Simulation summary

BeAl7 (Fm-3m) by r2SCAN => volume 15.1 Å³/atom
GeS (C2/m) by r²SCAN+D4 => theoretical band gap 0.91 eV; vs expt.: GeS (Pnma): band gap 1.6 eV
PbBiO2Cl (#107) by r²SCAN+rVV10 => density 8.41 g/cm³, energy above competing phases 9 meV/atom, cohesive energy 4.02 eV/atom; vs expt.: PbBiO2Cl (perite, Cmcm): density 8.24 g/cm³ (X-ray cell)
ThNF (#166) by r²SCAN+rVV10 => static dielectric constant 18.1
CsCd4As2I3 (P-4m2), carriers: electrons by a calculation of masses (PBEsol's bands fitted to HSE06's, without spin-orbit coupling) => least vertical distance from the electrons' band to the next, near its edge, in HSE06 0.98 eV
K3VO3S (#11) by HSE06 => theoretical least direct gap 4.40 eV
CaCu5 (#191) by anisotropic Eliashberg theory in PBEsol => superconducting temperature by anisotropic Eliashberg theory 0.0 K
LaZnSbO (P4/nmm) by r2SCAN => formation energy -1.95 eV/atom
MgPd2Al2 (#164) by r2SCAN => volume 16.7 Å³/atom
Cs3GaWO6 (#5), spin-paired calculation by r2SCAN => density 4.66 g/cm³, cohesive energy 4.88 eV/atom
K2NiC2 (#164) by r²SCAN+rVV10 => volume 21.9 Å³/atom
ZrCl4 (#29) by HSE06 with spin-orbit coupling => overall share of the valence edge's spins on one axis in HSE06 76 %, valley splitting of the valence edge in HSE06 0.000 meV
RbNaSiO3 (#41) by r2SCAN => hydrostatic piezoelectric coefficient 6.0 pC/N, least principal strain coefficient in a field along the polar axis -2.8 pC/N, largest piezoelectric shear coefficient 10.4 pC/N, largest coupling of a shear thickness vibration 2.8 %
MgGeO3 (#73) by r2SCAN => volume 9.9 Å³/atom; vs expt.: MgGeO3 (C2/c): volume 10.88 Å³/atom (293 K, diffraction)
2H-WS2 (P63/mmc), carriers: holes by a calculation of masses (PBEsol's bands fitted to HSE06's, with spin-orbit coupling) => mean hole mass in HSE06 0.62 mₑ, hole mass in HSE06, in the lightest direction 0.59 mₑ, hole mass in HSE06, in the heaviest direction 0.71 mₑ, density-of-states mass of the holes in HSE06 0.62 mₑ, assured density-of-states mass of the holes in HSE06 0.62 mₑ, complexity factor of the holes in HSE06 1; vs expt.: WS2 (single-layer 2H, P63/mmc): hole mass 0.45 m_e (monolayer, doped, 85 K, ARPES)
Sr2Mg2Rh (#129) by r2SCAN => volume 34.8 Å³/atom
LiSr2CuN2 (#12), temperature: 300, bands: hse06, carriers: holes, doping: 19 by r²SCAN's bands fitted to HSE06's (with spin-orbit coupling) => band gap of the bands used, in HSE06 with spin-orbit coupling 1.39 eV
K2TaSbO6 (Imma) by r2SCAN => net magnetic moment 0.00 μB/atom
LaPd2Si2 (#139) by r2SCAN => phonon-limited resistivity at 300 K along the best direction 10.78 μΩ cm, ratio of the highest to the lowest resistivity by direction 2.36, phonon-limited resistivity at 77 K by Ziman's formula in r2SCAN 3.03 μΩ cm, rise of the phonon-limited resistivity with temperature at 300 K in r2SCAN 0.36 % per K, Drude lifetime of the electrons at 300 K in r2SCAN 10.2 fs, plasma energy in r2SCAN 5.23 eV
Sm2SiO4Te (P21/c) by Boltzmann equation in r²SCAN => share of the lattice thermal conductivity that is tunnelling between modes at 300 K by the Boltzmann equation in r2SCAN 13 %, mean lattice thermal conductivity at 300 K by the Boltzmann equation in r2SCAN 1.97 W/(m K), ratio of the lattice thermal conductivity in r2SCAN at 300 K in the best direction to that in the worst 1.6, lattice thermal conductivity in r2SCAN at 300 K in the worst direction 1.48 W/(m K), mean width of the phonons, as a share of their frequency, in r2SCAN at 300 K 2.4 %
LiSc3Al3Ge2 (#189) by PBEsol => formation energy -0.59 eV/atom
RbZnScTe3 (Cmcm) by r²SCAN+rVV10 => formation energy -1.17 eV/atom
Cs3NaTiO4 (#62) by HSE06 => theoretical band gap 4.51 eV
KPH2 (#11) by r²SCAN+rVV10 => change of the mean refractive index with pressure 34.45 10⁻³ per GPa, largest acousto-optic figure of merit for longitudinal sound 29.53 10⁻¹⁵ s³/kg, largest Brillouin figure n⁷p²/ρv 728.3 10⁻⁹ m² s/kg